First-principles data

| Formula | Symmetry | Case | experiment | Theory | Result |
|---|---|---|---|---|---|
| Sc₄CuSeS₂ | P2/m | - | - | MACE-MPA-0 (machine-learned potential) | energy of formation -1.4 eV/atom |
| Zn₃MgO | Pm3̄m | - | - | HSE06 | density of states within about 0.2 eV of the Fermi level 0.278 states/eV per atom; elastic constant C11 63.91 GPa; elastic constant C12 81.63 GPa; elastic constant C44 30.62 GPa |
| TlNbOBr₄ | C2 | - | a = 13.049, b = 4.027, c = 7.706 Å (crystal structure determination, on the paper's own axes) | r²SCAN+rVV10 | lattice constant a 13.07 Å; lattice constant b 3.970 Å; lattice constant c 7.665 Å; density 5.546 g/cm³; mean distance to the nearest neighbour 2.440 Å; β of the conventional cell 107.6 ° |
| Nb₇C₂N₅ | Immm | ε_biax = -2% in the (010) plane | - | PET-OMAD-S (machine-learned potential) | volume 10 Å³/atom |
| HP1-SiS₂ | - | [010]–[100] shear strain: +1.2% | - | N12-SX | calculated band gap 4.4 eV |
| NbPt | Pmma | - | - | r²SCAN | volume 16 Å³/atom |
| C₉H₉NO₂ | P1̄ | +2.4% (001) biaxial strain, out-of-plane dimension fixed | - | DD-RSH-CAM | calculated smallest direct gap 5.851 eV |
| CrSBr | C2/m | - | CrSBr (orthorhombic layered van der Waals, Pmmn): saturation moment per atom 0.9167 μB (single crystal, in a saturating field, magnetization) | HSE06 | net moment 1.0 μB/atom |
| Mg₂Cu | P3̄m1 | - | - | r²SCAN+D3(BJ) | density of states within about 0.2 eV of the Fermi level 0.336 states/eV per atom |
| Ba₆CaAu | I4/mmm | - | - | PBEsol | volume 47 Å³/atom |
| ordered In₀.₈Al₀.₂P₀.₆Sb₀.₄ | Imm2 | - | - | HSE06 | volume 28 Å³/atom |
| Ca₃Hf₂S₇ | I4/mmm | - | - | LAK | mean electron mass 0.30 m_e |